DFT results

In the lab, O2Ti (rutile, P42/mnm) shows a formation enthalpy of -225.7 kcal/mol, or -3.262 eV/atom.
Task: estimate the GGA-PBEsol result for cubic O2Ti (Fm-3m).
Answer: heat of formation -2.90 eV per atom

As measured, MnZn (Pm-3m) has a volume of 14.47 Å³/atom (diffraction).
Q: What does GGA-PBE give for MnZn (Pm-3m)?
A: The V/N is 13.4 Å^3/atom.

Task: estimate the r²SCAN result for AgPd3 (I4/mmm).
Answer: DOS near EF (about ±0.2 eV) 1.177 states/eV per atom and average vF 2.652 10⁵ m/s

Task: estimate the PBE+D3(BJ) result for ordered In0.5Ga0.5Se (R3m) (biaxial ε∥ = +3%, (0001) plane).
Answer: V/N 27.7 Å^3/atom